Experiment gives FeSe2 (Pnnm) a = 4.801, b = 5.787, c = 3.586 Å (single crystal, on the paper's own axes). Experiment gives FeSe2 (ferroselite, Pnnm) at ambient pressure a density of 7.134 g/cm³ (298 K, X-ray cell volume). We ran r²SCAN on marcasite-type FeSe₂ (under an applied pressure of 4 GPa) and found that its a-axis length is 4.734 angstrom, its lattice parameter b is 5.706 angstrom, its c-axis lattice parameter is 3.546 angstrom, its density is 7.412 g/cm^3, its mean nearest-neighbour distance is 2.336 angstrom and its minimum first-shell coordination distance d_min of Fe is 2.336 angstrom. When Fr2MoOI5 (space group I4mm) is calculated with HSE (remark: not the ground state), the a-axis length is 8.359 angstrom, the c-axis lattice parameter is 11.72 angstrom, the density is 4.837 g/cm^3, the mean nearest-neighbour distance is 2.862 angstrom, the minimum first-shell coordination distance d_min of Fr is 4.159 angstrom and the longest Fr bond length in the first coordination shell is 4.305 angstrom.